Calculated properties

With GGA-PBEsol, we obtain for wurtzite ZnTe in P63mc a minimum optical phonon frequency ω_min at the Γ point (imaginary modes negative) of 44.16 1/cm. With GGA-PBEsol, we obtain for Zn₅RuSc in P4/mmm a mean density of states in a window of roughly ±0.2 eV centred on EF of 0.599 states/eV per atom. With GW (G₀W₀@r²SCAN), we obtain for InSiTe₃ in C2/m a theoretical band-gap energy of 1.15 eV. Calculations on Sr2Pd2Al in Fdd2 (-1% biaxial strain in the (001) plane) with GGA-PBEsol yield an atomic volume of 23.7 Å^3/atom. As measured, unstrained Sr2Pd2Al (Fdd2) has a volume of 24.52 Å³/atom (293 K, diffraction). Calculations on In₅Fe in I4/mcm with PET-OMat-S (machine-learned potential) yield a stiffness matrix element C44 of 16.52 GPa, a Poisson's ratio (Voigt–Reuss–Hill average) of 0.291, a longitudinal acoustic velocity (polycrystalline average) of 3.072 km/s, an aggregate shear-wave velocity VS of 1.669 km/s and a Debye characteristic temperature from elastic data of 196.1 K. Calculations on Ba4MgO5 in I4/m with HSE06 hybrid DFT yield a theoretical band-gap energy of 3.62 eV. With PBEsol+DMFT, we obtain for Ni₄PtRu in C2/m a largest persistent d-electron local moment in the paramagnet of 0.412 μB, a largest instantaneous d-shell moment m_inst of 1.596 μB and a m*/m_band of 1.619. Calculations on ordered SnS₀.₇₅Te₀.₂₅ in Amm2 with r2SCAN meta-GGA yield an atomic volume of 27.2 Å^3/atom. Calculations on W6Os7 in R-3m (on the lattice of W6Fe7) with HSE06 hybrid DFT yield a theoretical band-gap energy of 0.00 eV. Calculations on Cu₂Ni₃Co₃ in Pmn2₁ with MACE-MPA-0 (machine-learned potential) yield an atomic volume of 11.1 Å^3/atom. With HSE06 hybrid DFT, we obtain for NaP₃O₈ in C2/m an E_f of -2.19 eV atom⁻¹. Calculations on Cr₂Sr₂O₅ in Pmmm with PET-OMat-S (machine-learned potential) yield a bulk modulus B of 119 GPa.